First-principles data

Compound & Symmetry & System & Method & Remark & Result & experimental value \\
\hline
S2 Se1 Zn3 & No. 146 & bismuth on the zinc site (Bi$_{\mathrm{Zn}}$) (site 2 of 4), 1 of 12 replaced & PBEsol & - & lattice parameter along the a axis 6.773 Å; lattice parameter c 19.25 Å; ⟨d⟩ from the doped site to its 4 NNs 2.808 Å; change in average atomic volume 4.732 % & - \\
cubic Laves phase ScIr$_2$ & - & platinum on the iridium site (Pt$_{\mathrm{Ir}}$), dopant: Pt, 6.25% & PBE & - & lattice parameter along the a axis 7.410 Å; ⟨d⟩ from the doped site to its 6 NNs 2.644 Å; change in average atomic volume 0.240 % & - \\
hexagonal ReB$_2$ & No. 194 & molybdenum on the rhenium site (Mo$_{\mathrm{Re}}$), dopant: Mo, 12.5% & r²SCAN & - & lattice parameter along the a axis 2.905 Å; lattice parameter c 7.511 Å; ⟨d⟩ from the doped site to its 8 NNs 2.264 Å; change in average atomic volume 0.393 % & - \\
Se3 Te1 W2 & No. 156 & antimony on the selenium site (Sb$_{\mathrm{Se}}$) (site 2 of 3), dopant: Sb, 16.7% & PBE+D3(BJ) & - & lattice parameter along the a axis 3.310 Å; lattice parameter c 13.34 Å; ⟨d⟩ from the doped site to its 3 NNs 2.843 Å; change in average atomic volume 1.283 % & - \\
trigonal Se & No. 152 & substitutional sulfur dopant (S$_{\mathrm{Se}}$), 1 of 27 replaced & r2SCAN+D3(BJ) & doubtful & lattice parameter along the a axis 4.330 Å & - \\
InSe & R3m & - & PBE+D3(BJ) & - & lattice parameter along the a axis 4.025 Å; lattice parameter c 24.83 Å; mass per unit volume 5.543 g/cm3; average distance from each atom to its closest neighbor 2.655 Å; mean interlayer distance 8.276 Å & a = 4.005, c = 24.96 Å (rhombohedral, X-ray diffraction), density = 5.59 g/cm³ (rhombohedral) \\
Mg1 O2 Zn1 & No. 156 & with +0.8% equibiaxial strain applied parallel to (0001) & PBE & - & lattice parameter along the a axis 3.326 Å; lattice parameter c 5.164 Å & - \\
K1 O3 Ta1 & No. 221 & - & PBE & - & lattice parameter along the a axis 4.029 Å; mass per unit volume 6.808 g/cm3; average distance from each atom to its closest neighbor 2.181 Å; average distance from Ta to its 6 nearest neighbors 2.014 Å & a = 3.99 Å (cubic perovskite, 298 K), density = 7.012 g/cm³ (cubic perovskite) \\
Al1 Ga2 N3 & No. 44 & - & PBEsol & - & lattice parameter along the a axis 3.154 Å; lattice constant b 9.460 Å; lattice parameter c 4.454 Å; mass per unit volume 5.210 g/cm3; average distance from each atom to its closest neighbor 1.909 Å; minimum distance between any two atoms 1.889 Å & - \\
Bi2 Pt3 S2 & No. 199 & - & PBE & - & lattice parameter along the a axis 8.561 Å & a = 8.411 Å (diffraction) \\
Cd2 S2 Se1 Zn1 & No. 119 & - & PBEsol & - & lattice parameter along the a axis 4.044 Å; lattice parameter c 17.40 Å; mass per unit volume 5.058 g/cm3; average distance from each atom to its closest neighbor 2.452 Å; minimum distance between any two atoms 2.360 Å & - \\
S2 Sn1 & No. 141 & titanium on the tin site (Ti$_{\mathrm{Sn}}$), 1 of 8 replaced & r²SCAN & - & lattice parameter along the a axis 7.340 Å; lattice parameter c 10.36 Å; ⟨d⟩ from the doped site to its 6 NNs 2.475 Å; change in average atomic volume -1.701 % & - \\
Ge3 N8 Si3 & No. 6 & carbon on the nitrogen site (C$_{\mathrm{N}}$) (site 1 of 8), dopant: C, 6.25% & PBEsol & - & lattice parameter along the a axis 7.903 Å; lattice constant b 3.000 Å; lattice parameter c 7.937 Å; ⟨d⟩ from the doped site to its 3 NNs 1.844 Å; change in average atomic volume 1.376 % & - \\
Ge3 Si2 Sn1 & No. 156 & bismuth on the silicon site (Bi$_{\mathrm{Si}}$) (site 2 of 2), 1 of 8 replaced & PBE & - & lattice parameter along the a axis 4.164 Å; lattice parameter c 10.16 Å; ⟨d⟩ from the doped site to its 4 NNs 2.782 Å; change in average atomic volume 3.945 % & - \\
Li2NbBiO6 & R-3 & - & PBE & - & lattice parameter along the a axis 5.267 Å; lattice parameter c 14.48 Å; mass per unit volume 5.896 g/cm3; average distance from each atom to its closest neighbor 1.985 Å; minimum distance between any two atoms 1.964 Å & - \\
zinc-blende GeC & F-43m & P substituting for C, 1 in 16 & PBE & - & lattice parameter along the a axis 4.659 Å; ⟨d⟩ from the doped site to its 4 NNs 2.287 Å; change in average atomic volume 3.550 % & - \\
Al5 Mo1 & No. 182 & gallium on the aluminum site (Ga$_{\mathrm{Al}}$) (site 2 of 3), 1 of 30 replaced & r²SCAN & - & lattice parameter along the a axis 4.873 Å; lattice parameter c 8.820 Å; ⟨d⟩ from the doped site to its 12 NNs 2.783 Å; change in average atomic volume 0.077 % & - \\
Au1 Bi3 Cu2 & No. 164 & lithium on the copper site (Li$_{\mathrm{Cu}}$) (next to 2 Au and 6 Bi), dopant: Li, 25% & PBEsol & - & lattice parameter along the a axis 4.420 Å; lattice parameter c 15.87 Å; ⟨d⟩ from the doped site to its 8 NNs 2.851 Å; change in average atomic volume 0.805 % & - \\
Cd3 S5 Te1 Zn3 & No. 156 & - & PBEsol & - & lattice parameter along the a axis 3.996 Å; lattice parameter c 20.08 Å & - \\
Mo3 S3 Se3 Te2 W1 & No. 6 & - & PBE+D3(BJ) & - & lattice parameter along the a axis 5.650 Å; lattice constant b 3.283 Å; lattice parameter c 12.91 Å & - \\
Al1 Ga2 In1 O6 & No. 146 & lead on the indium site (Pb$_{\mathrm{In}}$), 1 of 4 replaced & PBEsol & - & lattice parameter along the a axis 5.118 Å; lattice parameter c 13.48 Å; ⟨d⟩ from the doped site to its 6 NNs 2.318 Å; change in average atomic volume 1.206 % & - \\
Ti3HfCN3 & P4/mmm & S substituting for N (next to 6 Ti), 1 in 12 & PBE & - & lattice parameter along the a axis 4.398 Å; lattice parameter c 4.435 Å; ⟨d⟩ from the doped site to its 6 NNs 2.411 Å; change in average atomic volume 3.300 % & - \\
Ge1 Ti1 & No. 194 & - & PBE & - & lattice parameter along the a axis 4.449 Å; lattice parameter c 5.064 Å; mass per unit volume 4.610 g/cm3; average distance from each atom to its closest neighbor 2.532 Å; minimum distance between any two atoms 2.532 Å & Ge1 Ti1 (orthorhombic, Pmm2): density = 5.86 g/cm³ \\
As2 La1 Ni2 & No. 129 & - & PBE & - & lattice parameter along the a axis 4.273 Å; lattice parameter c 9.487 Å; mass per unit volume 7.787 g/cm3; average distance from each atom to its closest neighbor 2.573 Å; minimum distance between any two atoms 2.406 Å & c = 9.47 Å (tetragonal CaBe2Ge2-type, diffraction) \\